Calculated properties

TiCoSi (P6̄2m, #189)
functional: MACE-MPA-0 (machine-learned potential)
volume: 12.9 Å³/atom

Re₃Ni (P6₃/mmc, #194)
functional: PET-OMat-S (machine-learned potential)
volume: 13.9 Å³/atom

In2TeS2 (Cc)
functional: DFT (PBEsol)
volume: 28.7 Å³/atom

platinum(IV) fluoride (PtF₄) (Fdd2, #43)
functional: optB88-vdW
remark: doubtful: it relaxed to a cell whose proportions differ from the given one's by over 8%
volume: 12.6 Å³/atom
experiment: volume 12.71 Å³/atom (293 K, diffraction)